Calculated properties

At the AM05 level, Ta4OsFe3 (P4/mmm) shows a DOS near E_F (about ±0.2 eV) of 0.677 states/eV per atom, a spin polarisation of the electronic states near the Fermi level of 59.01 % and a largest atomic spin magnetic moment of 1.463 Bohr magnetons. At the HSE06 level, Rb₂I₃BrF₂ (No. 38) (Amm2 atomic arrangement with 0% mixed pairs) shows a heat of formation of -1.40 eV per atom. At the WC level, Ta₅Cr₂ intermetallic (No. 166) shows a DOS near E_F (about ±0.2 eV) of 1.074 states/eV per atom. According to r²SCAN+rVV10, RhCu7 (Fm-3m) has a heat of formation of 0.01 eV per atom. At the HSE06 level, tin mercury zinc telluride (SnHg₂ZnTe₄) (No. 160) (remark: doubtful: it includes the strain energy of another functional's geometry) shows a heat of formation of -0.19 eV per atom. According to r²SCAN, Cs2RbSbF6 (I4/m) has a computed VBM–CBM gap of 4.44 eV. At the r²SCAN+rVV10 level, B2PAs (I-42d) (+1.6% uniaxial strain along [001], other dimensions held) shows a CBM effective mass of 0.29 m0. At the r²SCAN level, AuSnSb (P3m1) shows a S-wave velocity of the polycrystalline material of 1.314 km s⁻¹ and a Debye characteristic temperature from elastic data of 150.7 K. At the PBEsol+SOC level, Ru₂PtAl₃ intermetallic (No. 123) (under 20 GPa) shows a computed VBM–CBM gap of 0.00 eV. At the r²SCAN level, LaCe2Fe3Ge9 (Fmm2) (+1.5% biaxial strain in the (001) plane) shows a maximum first-shell bond length around germanium of 2.354 Å and an out-of-plane strain normal to (001) of -1.190 %. According to MACE-MPA-0 (machine-learned potential), zircon-type LaVO₄ has an elastic stiffness coefficient c44 of 35.25 GPa, a polycrystalline Poisson's ratio ν (Hill average) of 0.357, a polycrystalline longitudinal sound velocity of 5.815 km s⁻¹, a S-wave velocity of the polycrystalline material of 2.744 km s⁻¹ and a Debye characteristic temperature from elastic data of 367.8 K. At the GGA-PBEsol level, zinc bismuth oxide (ZnBi₂O₆) (No. 58) (remark: doubtful: the gap is so narrow that the bands may be inverted) shows a hole eff. mass (directional harmonic avg.) of 3.286 m0. According to PET-OMat-S (machine-learned potential), Ba3PbS4 (P4/mmm) has a V/N of 32.1 Å^3/atom. According to SevenNet-l3i5 (machine-learned potential), barium iridium oxide (Ba₂IrO₄) (No. 139) has a heat of formation of -1.86 eV per atom. At the r²SCAN+D3(BJ) level, ordered InTe₀.₅Se₀.₅ (No. 187) (P6̄m2 atomic arrangement with 0% mixed pairs) shows a heat of formation of -0.54 eV per atom. According to HSE06, CaFeOTe (No. 63) has a V/N of 20.8 Å^3/atom. According to HSE06, In₃AlNAs₃ (No. 160) has a DOS near E_F (about ±0.2 eV) of 0.052 states/eV per atom. According to LDA, Hf3SSeTe4 (P3m1) has a DOS near E_F (about ±0.2 eV) of 0.223 states/eV per atom. At the HISS level, ordered Hf₀.₅Ti₀.₅Au (No. 12) (uniaxially strained by +1.2% along [100]) shows a DOS near E_F (about ±0.2 eV) of 0.289 states/eV per atom, a spin polarisation of the electronic states near the Fermi level of -6.98 % and a largest atomic spin magnetic moment of 1.382 Bohr magnetons. At the LDA level, CuNiO2 (I4122) (+3% biaxial strain in the (100) plane) shows a DOS near E_F (about ±0.2 eV) of 0.692 states/eV per atom. According to r²SCAN, lanthanum zirconium palladium germanide (LaZrPd₂Ge₂) (No. 164) has a heat of formation of -0.96 eV per atom. In experiments on SnO2 (P42/mnm), the volume is 11.91 Å³/atom (diffraction). According to GGA-PBEsol, tin oxide (SnO₂) (No. 12) has a V/N of 12.9 Å^3/atom. At the SOGGA level, SrSiOSe₂ (No. 19) shows a V/N of 22.5 Å^3/atom. According to GGA-PBEsol, yttrium copper silver selenide (Y₂CuAgSe₄) (No. 6) (ε_biax = -2.4% in the (001) plane) (remark: doubtful) has a CBM effective mass of 0.63 m0.